DFT results

Calculations on SbNi2AlO6 (space group R3) (biaxially strained by -1% in the (0001) plane) with PET-OMat-S (machine-learned potential) yield a strain energy of 2.425 meV/atom and an average in-plane stress (tensile positive) of -3.682 GPa.

Calculations on ordered In0.75Ga0.25P (space group P-4m2) (biaxially strained by -1.6% in the (001) plane) with HSE06@PBE yield a theoretical min. direct gap of 1.352 eV. When In0.75Ga0.25P (P63mc) is measured, the band gap is 1.6 eV (nanostructure, 10 K, photoluminescence assigned to band-to-band emission).

Calculations on Cd4GeS6 (space group Cc) with DFT-PBE yield a formation energy from the elements of -0.6 eV atom⁻¹.

With DFT-PBEsol, we obtain for Ba4Hf2ZrTiO12 (space group I4mm) (-1.5% uniaxial strain along [100]) an electron effective mass of 0.67 m0.

With PBE+D3(BJ), we obtain for NbPt3S6Se2 (space group P2/m) (biaxially strained by -1% in the (100) plane) a d_max from Nb to its first coordination shell of 2.482 Å and a perpendicular strain ε_⊥ along the (100) normal of 1.322 %.

With PBE+D3(BJ), we obtain for GeSi2O6 (space group C2) (-1% biaxial strain in the (001) plane) (remark: doubtful) a harmonic average of the effective mass of holes over crystal directions of 3.388 m0.

Calculations on PtSi (space group P63/mmc) with DFT-PBEsol yield an average DOS within approximately ±0.2 eV of the Fermi level of 0.361 states/eV per atom and an average v_F of 8.733 10⁵ m/s.

Calculations on alpha-cristobalite SiO2 (pressurized to 12 GPa) with non-SCC DFTB (tight binding) (remark: doubtful: it relaxed to a cell whose proportions differ from the given one's by over 8%) yield an average volume per atom of 9 Å³/atom. Experiment gives SiO2 (P41212) at ambient pressure a volume of 14.36 Å³/atom (301 K, diffraction).